Computed values

Q: What does SevenNet-l3i5+D3(BJ) (machine-learned potential) give for In2SeS (space group R3m)?
A: The modulus of rigidity (Hill average) is 13.04 GPa, the Young's modulus E in the Hill approximation is 34.64 GPa, the C11 is 68.83 GPa, the C12 is 35.53 GPa, the C13 is 15.81 GPa and the C33 is 45.09 GPa.

Task: estimate the DFT-PBEsol result for Y2Sc2InN5 (space group R3m) (-0.75% uniaxial strain parallel to [0001]).
Answer: V/N 12.6 A^3/atom

Task: estimate the PBE0@PBE result for quartz (silica) (space group P3_221) (biaxially strained by +2% in the (0001) plane).
Answer: calculated Eg^dir 8.504 eV
In the lab, unstrained SiO2 (P42/mnm) shows an optical gap of 8.75 eV (single crystal, 290 K, optical absorption threshold).

Q: What does DFT-PBEsol give for LaNbCoAu (space group Amm2) (same cell size and shape as LaZrCoAu)?
A: The density of states within about 0.2 eV of the Fermi energy is 1.161 states/eV per atom and the mean magnitude of the group velocity on the Fermi surface is 2.453 10⁵ m/s.

Q: What does DFT-PBEsol give for TaNbN (space group P31m)?
A: The heat of formation is -1.09 eV atom⁻¹.

Task: estimate the SevenNet-0+D3(BJ) (machine-learned potential) result for GaAlAsSb (space group P3m1).
Answer: C44 15.46 GPa, isotropic Poisson ratio (VRH) 0.344, empirical Vickers hardness estimate 2.952 GPa, aggregate compressional wave velocity VP 4.161 km s⁻¹, polycrystalline shear wave velocity 2.030 km s⁻¹ and Debye temperature from elastic constants 230.1 K

Q: What does HSE03 give for Sn4S5Se3 (space group P3m1) (+3% (0001) biaxial strain, out-of-plane dimension fixed)?
A: The calculated bandgap energy is 0.97 eV.
Experimentally, unstrained SnS1.25Se0.75 (alloy, P-3m1) has an optical gap of 1.71 eV (300 K, piezoreflectance).

Q: What does DFT (LDA) give for rhombohedral lanthanum aluminate (+1.6% uniaxial strain parallel to [1-100])?
A: The mean strain normal to the load axis is -0.394 %.

Task: estimate the MACE-MPA-0+D3(BJ) (machine-learned potential) result for Bi2Te2S (space group R3m).
Answer: V/N 30.8 A^3/atom
Experiment gives Bi2Te2S (R-3m) a volume of 32.48 Å³/atom (diffraction).

Task: estimate the DFT (LDA) result for IrWO4 (space group Cmmm) (pressure: 5 GPa).
Answer: V/N 10.5 A^3/atom

Q: What does PET-OMAD-S (machine-learned potential) give for strontium peroxide (space group I4/mmm)?
A: The V/N is 13.6 A^3/atom.
Experiment gives it a volume of 13.76 Å³/atom (diffraction).

Q: What does DFT-PBEsol give for Ga2AlN3 (space group Cm) (+1.5% biaxial strain in the (100) plane)?
A: The cell length a is 11.52 Å, the length of lattice vector b is 3.205 Å, the lattice constant c is 7.606 Å, the mass per unit volume is 5.118 g cm⁻³, the ⟨dNN⟩ is 1.926 Å and the distance from gallium to the closest atom in its first coordination shell is 1.943 Å.